Crystal & Symmetry & Method & Volume [Å³ per atom] & lab value \\
\hline
trigonal Tc₃CO & P3̄m1 & r²SCAN & 11.7 & - \\
triclinic magnesium tungsten oxide (MgWO₄) & P1̄ & r2SCAN+U & 12.7 & MgWO4 (P2/c): volume = 10.98 Å³/atom (diffraction) \\
orthorhombic lutetium silver magnesium sulfide (LuAgMg₄S₆) & Fddd & r²SCAN & 18.6 & - \\
Mg4HgCd3Zn4As8 & C2/c & r²SCAN & 23.2 & - \\
monoclinic Y₂AlTeSeBr₃Cl₂ & C2 & r²SCAN & 33.9 & - \\
hexagonal RhBO₃ & P6₃/m & r²SCAN & 10.3 & - \\
orthorhombic Cu₂CdSiS₄ & Pmn2₁ & HSE06 & 19.5 & volume = 19.24 Å³/atom (diffraction) \\
monoclinic Zn₂Ge₂As₃P & C2 & HSE06 & 22.1 & - \\
triclinic Ca₂PbTi₂Ta₂O₁₂ & P1 & r²SCAN & 12.4 & - \\
tetragonal Sc-Nb-Sn compound ScNbSn & I4/mmm & r²SCAN & 21.6 & - \\
rhombohedral yttrium oxide (Y₂O₃) & R3̄ & HSE06 & 14.9 & Y2O3 (Ia-3): volume = 14.87 Å³/atom (diffraction) \\
orthorhombic Al₂TeSe₂ & Cmc2₁ & optB88-vdW & 25.8 & - \\